First-principles data

HfSn3Se8 [P-3m1, no. 164], (0001) biaxial strain, ε = -3.6% by PBE+D3(BJ) -> mean atomic volume 24.3 Å³/atom
TaMoS2Se2 [P3m1, no. 156], (0001) biaxial strain, ε = -1.5% by rev-vdW-DF2 -> mean atomic volume 19.6 Å³/atom
WMo [C2/m, no. 12], ε_[010] = +0.5%, uniaxial by PET-OMAD-S (machine-learned potential) -> mean atomic volume 15.6 Å³/atom
BaPbHfZrO6 [Pmmm, no. 47], ε_[010] = +1%, uniaxial by MACE-MPA-0+D3(BJ) (machine-learned potential) -> mean atomic volume 14.7 Å³/atom
Li2TaNbO6 [R3, no. 146], (0001) biaxial strain, ε = +1.6% by PET-MAD-S 1.6 (machine-learned potential) -> mean atomic volume 10.7 Å³/atom
hexagonal InGaO3 [P6_3/mmc, no. 194], ε_[0001] = +1.5%, uniaxial by GGA-PBE -> mean atomic volume 12.2 Å³/atom [experiment: unstrained InGaO3 (P63/mmc): volume 11.42 Å³/atom (diffraction)]
SiO2 [P6522], +1.5% uniaxial strain along [0001] by BKS (force field) -> mean atomic volume 18.2 Å³/atom [experiment: unstrained SiO2 (P3221): volume 12.58 Å³/atom (298 K, diffraction)]
CSi7 [Pm], -4.5% uniaxial strain along [100] by MACE-MPA-0 (machine-learned potential) -> mean atomic volume 17.2 Å³/atom
SnCSi6 [R3m] by LDA -> mean atomic volume 18.3 Å³/atom
Ru3Ni [Pmmm, no. 47] by GGA-PBE -> mean atomic volume 13.2 Å³/atom
anti-CdCl2-type Cs2O by MACE-MPA-0 (machine-learned potential) -> mean atomic volume 38.3 Å³/atom [experiment: volume 33.10 Å³/atom (diffraction)]
Sn3Si2 [Cm], -1% biaxial strain in the (001) plane by SevenNet-0 (machine-learned potential) -> mean atomic volume 28.9 Å³/atom
M'-YTaO4, (100) biaxial strain, ε = +3% by PET-MAD-S 1.6 (machine-learned potential) -> mean atomic volume 12.7 Å³/atom [experiment: unstrained YTaO4 (P2/c): volume 12.25 Å³/atom (diffraction)]
MgTi11Si8 [P4/m], +0.8% biaxial strain in the (001) plane by PET-MAD-S 1.6 (machine-learned potential) -> mean atomic volume 15.5 Å³/atom
cubic BAs by r2SCAN+D3(BJ) -> mean atomic volume 13.5 Å³/atom [experiment: volume 13.63 Å³/atom (diffraction)]
Sr2TiRuO6 [P4/mbm, no. 127], (001) biaxial strain, ε = -2% by GGA-PBE -> mean atomic volume 12.0 Å³/atom